Calculated properties

[PW91] Co1 Fe4 Ni3 in I4/mmm, tetragonal: density of electronic states g(E) within roughly 0.2 eV on either side of the Fermi level = 0.875 states/eV per atom, spin polarisation near the Fermi level = -27.05 %, max. atomic spin moment ms = 2.509 μB
[rev-vdW-DF2] Mo2 Re1 Te8 W1 in Pmm2, orthorhombic: density = 8.634 g cm⁻³, average nearest-neighbor distance ⟨dNN⟩ = 2.716 angstrom, unit cell dimension a = 3.488 angstrom, cell length b = 14.20 angstrom, lattice parameter c = 6.144 angstrom, average Te-site bond length (3 nearest neighbors) = 2.737 angstrom
[DFT (PBE)] Li16 N8 Nb2 O1 in R-3, rhombohedral: unit cell dimension a = 5.974 angstrom, lattice parameter c = 25.44 angstrom, density = 2.692 g cm⁻³, average nearest-neighbor distance ⟨dNN⟩ = 2.011 angstrom; vs measured: a = 5.984 Å (single crystal, single-crystal diffraction)
[AM05] C2 Mo1 in P6222, hexagonal: atomic volume = 8 Å³/atom
[DFT (r2SCAN)] ZrSe2, sheet: mh* (harmonic average over directions) = 0.203 m_e
[vdW-DF-cx] Cu1 Li2 P1 in Fm-3m, cubic: density of electronic states g(E) within roughly 0.2 eV on either side of the Fermi level = 0.281 states/eV per atom, average Fermi velocity = 5.179 10⁵ m/s
[PBE+D4] InTe in P-6m2, -1.5% biaxial strain in the (0001) plane (remark: without LO-TO splitting): highest-frequency Γ mode without LO–TO splitting = 212 cm-1
[TPSS] zinc-blende GaAs in F-43m (remark: without LO-TO splitting): highest-frequency Γ mode without LO–TO splitting = 254 cm-1; vs measured: highest zone-centre phonon 269.1 cm⁻¹ (polycrystal, 295 K, micro-Raman)